Crystal; Space group; Case; Functional; Remark; Computed lowest direct band-gap energy E_dir [eV]; expt.
α-Al2O3; -; -; GGA-PBE; -; 6.037; band gap = 9.0 eV (sapphire, 300 K)
Be2RbBO3F2; R32, #155; with the lattice vectors of KBe2BO3F2; HSE06@PBE; -; 8.299; unstrained Be2RbBO3F2 (R32): optical gap = 8.18 eV (UV absorption edge)
Na2O; Pn-3m; on the lattice of Ag2O; HSEsol; -; 2.026; -
GaSc2N3; Immm, #71; with the lattice vectors of Sc2InN3; GGA-PBE; -; 1.464; -
AlScN2; P3m1, #156; with the lattice vectors of GaAlN2; PBE0; -; 5.078; -
Mo2SeS3; -; 2D sheet, -2.4% uniaxial strain along the shortest lattice vector; GGA-PBE; -; 1.666; -
InAl7N4P4; Cm, #8; -; HSE; -; 1.133; -
V2LuYO8; I-4m2, #119; +1% isotropic strain within the (001) plane; GGA-PBE; -; 2.935; -
PtNa2C2; P-3m1, #164; -; GGA-PBE; -; 0.369; -
Ge2Si3; Imm2, #44; -; GGA-PBEsol; -; 0.294; -
CoAlO3; R-3; -; GGA-PBEsol; doubtful; 1.181; -
trirutile TiLi2F6; -; -; HSE; -; 6.697; -
ZnGeN2; P3m1, #156; with the lattice vectors of ZnSiN2; r²SCAN; doubtful: the gap is so narrow that the bands may be crossed or inverted; 0.135; unstrained ZnGeN2 (Pna21): band gap = 3.3 eV (approximate value)
SnSiO4; C2; +2% uniaxial strain along [100], other dimensions held; HSE06@PBE; -; 4.663; -
Al4Te2SeS; P3m1, #156; -0.8% isotropic strain within the (0001) plane; r²SCAN+D3(BJ); -; 1.773; -
CsRbSn2I6; P4/mmm; -; HSE06@PBE; -; 0.777; Cs0.5Rb0.5SnI3 (alloy, Pnma): band gap = 1.5 eV (film, photoluminescence peak)